Simulation summary

(11-20)-oriented hexagonal Ti₂SiC surface (space group P6₃/mmc) | DFT (r2SCAN) | surface energy: 2.50 J/m²
AgScSe2 (space group P-3m1) | strained cells' stresses (r²SCAN) | longitudinal modulus, as AMSET was given it: 98 GPa
orthorhombic LaSnBi intermetallic (space group Cmcm), (1 5 0) surface plane | DFT (r2SCAN) | surface energy: 0.75 J/m²
tetragonal In₄SnBi₄ intermetallic (space group I4/m) | r²SCAN+rVV10 | density: 9.09 g/cm³ | energy above competing phases: 131 meV/atom | cohesive energy: 2.60 eV/atom | states at Fermi level: 0.56 per eV per atom
hexagonal Fe₃AlSn₂ intermetallic (space group P6/mmm) | DFT (r2SCAN) | shear modulus: 65 GPa | Young's modulus: 162 GPa
trigonal AlGeAs (space group P3m1) | hybrid DFT (HSE06) | theoretical least direct gap: 1.43 eV
pyrargyrite Ag3SbS3 (space group R3c) | r²SCAN+rVV10 | shear modulus: 6 GPa | Young's modulus: 18 GPa
triclinic gallium vanadium oxide GaVO₄ (space group P-1), gap: G0W0, wavelength: 193, period: 100, width: 30, height: 150 | r²SCAN with the gap of G₀W₀@r²SCAN, with independent particles | film's refractive index n at 193 nm: 2.24 | film's extinction coefficient k at 193 nm: 1.15
tetragonal lithium europium hafnium fluoride Li₂EuHfF₈ (space group I-4) | hybrid DFT (HSE06) | theoretical band gap: 3.23 eV
Pb4Sn2TaAsO13 (space group Pmn21), (011) surface | DFT (r2SCAN) (remark: may be polar) | surface energy: 0.80 J/m²
cubic K₂NbSbO₆ (space group Fm-3m) | G₀W₀@r²SCAN, with spin-orbit coupling where it matters, at 300 K | density-of-states mass of the electrons by G0W0: 0.80 mₑ
tetragonal molybdenum technetium silicide MoTc₄Si₃ (space group I4/mcm) | linear response in PBEsol | electron-phonon coupling λ: 1.14
hexagonal sodium tantalum sulfide NaTaS₂ (space group P6₃/mmc) | DFT (r2SCAN) | shear modulus: 58 GPa | Young's modulus: 143 GPa
BaAl4SnTe8 (space group C2) | PBE0 | theoretical band gap: 2.86 eV
MoRe4Si3 (space group I4/mcm) | DFT-PBEsol | magnetic moment: 0.00 μB per atom
rhombohedral ordered Sn₀.₂Ge₀.₈Se (space group R3m) | r²SCAN+rVV10 | density: 5.61 g/cm³ | energy above competing phases: 61 meV/atom | cohesive energy: 3.55 eV/atom
tetragonal WTc intermetallic (space group P4₂/mmc) | DFT (r2SCAN) | formation energy: 0.09 eV per atom
MgSiO3 post-perovskite (space group Cmcm) | DFT (r2SCAN) | volume: 8.1 Å³ per atom; vs measured: MgSiO3 (Pbca): volume 10.42 Å³/atom (diffraction)
Cs2PbSi (space group I-42d) | DD-r²SCANH with spin-orbit coupling | excess of the least direct gap over the band gap by DD-r2SCANH: 0.00 eV
hexagonal ordered Ta₀.₇₅Nb₀.₂₅N (space group P-6m2) | DFT (r2SCAN) | density: 13.30 g/cm³ | energy above competing phases: 18 meV/atom | cohesive energy: 7.49 eV/atom | states at Fermi level: 0.03 per eV per atom
orthorhombic BeSiS₃ (space group C222₁) | r²SCAN+rVV10 | bulk modulus: 61 GPa
rhombohedral lithium lead lutetium telluride Li₃Pb₂Lu₃Te₈ (space group R-3m) | r²SCAN+rVV10 | energy above competing phases: 42 meV/atom
(NH4)4NbW4O15 (space group P-4) | DFT (r2SCAN) | contrast of the reflectance between polarisations at 633 nm: 11 points | mean ε2 of the transitions between bands from 800 to 2500 nm: 4.8 | mean absorption of a small sphere in water from 700 to 1350 nm: 43.3 μm² per μm³ | mean absorption of a small sphere in water from 400 to 700 nm: 4.6 μm² per μm³
Zr3GeB4 (space group P-6m2), spin-orbit: if heavy | phonons alone in r²SCAN, at 300 K | phonon-limited resistivity at 300 K in r2SCAN, with any correction for spin-orbit coupling: 17.41 μΩ cm | mean free path of electrons at 300 K in r2SCAN, with any correction for spin-orbit coupling: 12.5 nm
orthorhombic InSiAs (space group Imm2), temperature: 300 | hybrid DFT (HSE06) | lattice thermal conductivity in its best direction at 300 K by the Boltzmann equation in HSE06: 23.72 W/(m K) | mean lattice thermal conductivity with one isotope of each element at 300 K by the Boltzmann equation in HSE06: 19.04 W/(m K) | share of the heat-carrying phonons' scattering that is by four-phonon collisions at 300 K by the Boltzmann equation in HSE06: 12.6 % | free path beyond which half of the heat is carried at 300 K by the Boltzmann equation in HSE06: 228.0 nm | lattice thermal conductivity along a at 300 K by the Boltzmann equation in HSE06: 23.72 W/(m K) | lattice thermal conductivity along b at 300 K by the Boltzmann equation in HSE06: 15.20 W/(m K)
IrPt2 (space group P63/mmc) | r²SCAN, from the optical spectrum | plasma energy of the free electrons: 6.76 eV
(1 0 0)-oriented tetragonal ordered Cd₀.₅Zn₀.₅Te surface (space group I-42d) | r²SCAN+rVV10 | surface energy: 0.50 J/m²
orthorhombic HfW₃ intermetallic (space group Immm) | DFT (r2SCAN) | volume: 16.9 Å³ per atom
tetragonal ScCuAl₄ intermetallic (space group I4/mmm) | DFT (r2SCAN) | phonon-limited resistivity at 300 K along the best direction: 7.25 μΩ cm | ratio of the highest to the lowest resistivity by direction: 1.68 | phonon-limited resistivity at 77 K by Ziman's formula in r2SCAN: 0.92 μΩ cm | rise of the phonon-limited resistivity with temperature at 300 K in r2SCAN: 0.392 % per K | Drude lifetime of the electrons at 300 K in r2SCAN: 19.8 fs | plasma energy in r2SCAN: 5.43 eV
Sn2Ge3PI (space group Fdd2) | DFT (r2SCAN) | magnetic moment: 0.00 μB per atom
rhombohedral mercury beryllium telluride HgBe₄Te₄ (space group R3m) | hybrid DFT (HSE06) | theoretical least direct gap: 2.41 eV
orthorhombic tantalum vanadium oxide TaVO₄ (space group Cmmm) | r²SCAN+U | theoretical least direct gap: 1.43 eV